Calculated properties

r2SCAN+rVV10 and r2SCAN gives Ba2MgSnS5 [Cmc21] a h⁺ polaron eff. mass of 4.8 m_e.
DFT (r2SCAN) gives orthorhombic Ni₂Pt [#71] an EFG asymmetry parameter η at the Ni site of 0.44, a Vzz at the Pt nucleus of -8.36 ×10²¹ V/m² and an EFG asymmetry parameter η at the Pt site of 0.62.
DFT (r2SCAN) gives hexagonal Co₂Ir [#191] an Ir quadrupolar coupling constant CQ (absolute value) of 144 MHz and a highest ν_NQR(Ir) of 72.1 MHz.
r2SCAN+rVV10 predicts that Cs2HgCl2F2 [I4/mmm] has a Hg quadrupolar coupling constant CQ (absolute value) of 210 MHz and a highest ν_NQR(Hg) of 105 MHz.
DFT (r2SCAN) predicts that the 193Ir Mössbauer parameters of tetragonal MgIrGe [#129] has a ΔEQ(Ir) of 0.87 mm/s, a Vzz at the Ir nucleus of 5.65 ×10²¹ V/m² and an EFG asymmetry parameter η at the Ir site of 0.00.
r2SCAN with HSE06 band edges predicts that substitutional Si on the vanadium site in scheelite-type scandium vanadate [#88] (in the growth that favours it most) has an E_f(q = 0, EF = E_VBM) of 2.16 eV and an E_f(q = -1, EF = E_VBM) of 3.04 eV.
r2SCAN+U+rVV10 shifted to the HSE06 gap predicts that cubic cesium hexabromotungstate(IV) [#225] has an absorption threshold for vertical transitions at α = 10 μm⁻¹ of 3.41 eV.
r2SCAN+U+rVV10 shifted to the HSE06 gap predicts that triclinic CsMnSeBr₆ [#1] has a 589 nm absorption coefficient due to k-conserving transitions of 11 per μm.
DFT (r2SCAN) gives monoclinic Zr₂CoPdZn [#11] a universal elastic anisotropy (AU) of 1.8.
DFT (r2SCAN) predicts that the 197Au Mössbauer parameters of monoclinic Ca₃Pd₂Au₂ [#12] has a ΔEQ(Au) of 2.54 mm/s, a Vzz at the Au nucleus of 24.0 ×10²¹ V/m² and an EFG asymmetry parameter η at the Au site of 0.06.
r2SCAN with HSE06 band edges gives substitutional Nb on the Zr site in orthorhombic Lu₂ZrO₅ [#63] (in the growth that favours it most) an E_f(q = +1, EF = E_VBM) of -3.48 eV, an E_f(q = 0, EF = E_VBM) of 0.74 eV, an E_f(q = -1, EF = E_VBM) of 5.72 eV, an E_f(q = -2, EF = E_VBM) of 11.34 eV and an E_f(q = -3, EF = E_VBM) of 17.04 eV.
r2SCAN+rVV10 predicts that orthorhombic Ba₅Bi₂P [#62] has a theoretical bandgap energy of 0.39 eV.
DFT (r2SCAN) gives Cs3B6H12Se4Br [P63mc] (at 300 K) a 4ph percentage of the scattering rate of heat-carrying modes of 19 and a coherences' conductivity κC as a percentage of total lattice thermal conductivity of 28.
r2SCAN with HSE06 band edges predicts that an Al vacancy in hexagonal BABF [#190] has a number of unpaired spins in charge state +3 of 2.
r2SCAN+SOC gives MnNi4Sn [C2/m] an orbital magnetic moment of manganese with spins along the b axis of 0.018 μB and an orbital contribution to the Mn magnetic moment with spins oriented along [0.11 0 1] of 0.019 μB.
DFT (r2SCAN) predicts that tetragonal Sr₂AuSn [#123] has a Vzz at the Au nucleus of 7.01 ×10²¹ V/m² and an EFG asymmetry parameter η at the Au site of 0.00.
r2SCAN with HSE06 band edges gives N on O's site in V2O5 [Cc] (site 4a at 0.33 0.5 0.32, in the growth that favours it most) an E_f(q = +2, EF = E_VBM) of 0.36 eV.
r2SCAN+U gives monoclinic SrMo₃O₆(PO₄)₂ [#11] (at 300 K) a lattice component of thermal conductivity (κl) of 2.0 W/m·K, an isotope-pure lattice thermal conductivity (LTC) of 2.0 W/m·K, a polycrystalline lattice thermal conductivity (100 nm grain size) of 1.7 W/m·K, a lattice thermal diffusivity αL of 0.94 mm²/s and a heat-capacity-weighted anharmonic phonon linewidth as a percentage of frequency of 2.2.
DFT (r2SCAN) predicts that monoclinic LaTaN₃ [#8] has a m*_pol (electron) of 1.1 m_e.
DFT (r2SCAN) predicts that monoclinic IrP₃O₉ [#9] has a Vzz at the Ir nucleus of 2.31 ×10²¹ V/m², an EFG asymmetry parameter η at the Ir site of 0.34, an Ir quadrupolar coupling constant CQ (absolute value) of 45.5 MHz and a highest ν_NQR(Ir) of 23.2 MHz.
r2SCAN+rVV10 gives hexagonal Ba₅Sb₃ [#193] a minimum barium–antimony bond distance d_min of 3.45 Å.
r2SCAN+SOC predicts that rhombohedral Y₂Co₁₇ has a μ_orb of Y (spins ∥ c) of -0.024 μB and an Y orbital moment for magnetization along the a axis of -0.023 μB.
DFT (r2SCAN) predicts that B3 beryllium selenide (remark: signs depend on the cell's orientation) has a bare electronic contribution to r41 of -0.47 pm/V.
r2SCAN+SOC gives YZr2Co9 [R3m] a MCA energy of 0.17 meV per magnetic atom.
r2SCAN+SOC gives monoclinic MnTc₂O₈ [#12] an orbital contribution to the Tc magnetic moment with spins oriented along [1 0 −0.83] of -0.002 μB.
r2SCAN shifted to the HSE06 gap gives Sr2N2Br [C2/c] a refractive index n (λ = 589 nm) of 2.02.
DFT (r2SCAN) gives the 193Ir Mössbauer parameters of tetragonal Hf₂FeIr [#123] a ΔEQ(Ir) of -1.91 mm/s, a Vzz at the Ir nucleus of -12.4 ×10²¹ V/m² and an EFG asymmetry parameter η at the Ir site of 0.00.
GW (G0W0 from r2SCAN) gives orthorhombic BaAg₂SnSe₄ [#23] a theoretical smallest valence-to-conduction band separation at the same k-point of 1.50 eV, a theoretical Eg (with SOC) of 1.16 eV and a theoretical smallest direct gap including spin–orbit coupling (SOC) of 1.51 eV. Measurements on it find a band gap of 1.42 eV (298 K, diffuse reflectance).
r2SCAN with HSE06 band edges gives substitutional Sb on the Ge site in thortveitite-type scandium pyrogermanate [#12] (in the growth that favours it most) (remark: The perfect crystal gains by a distortion that a defect or a carrier set off in another calculation, so it is probably unstable at 0 K, and these numbers are for the undistorted form) an E_f(q = +1, EF = E_VBM) of -2.20 eV, an E_f(q = 0, EF = E_VBM) of 2.10 eV and an E_f(q = -1, EF = E_VBM) of 5.31 eV.
r2SCAN+SOC predicts that orthorhombic Pt₂VGe [#51] has a MCA constant of 0.054 MJ/m³ and a MCA energy of 0.021 meV per magnetic atom.
DFT (r2SCAN) predicts that Ti6O11(OH)2 [C2/m] has a 50 K vibrational entropy of 13 J/(mol K).
DFT (r2SCAN) gives the 193Ir Mössbauer parameters of tetragonal LaRh₂IrB [#123] a ΔEQ(Ir) of -3.70 mm/s, a Vzz at the Ir nucleus of -24.0 ×10²¹ V/m² and an EFG asymmetry parameter η at the Ir site of 0.00.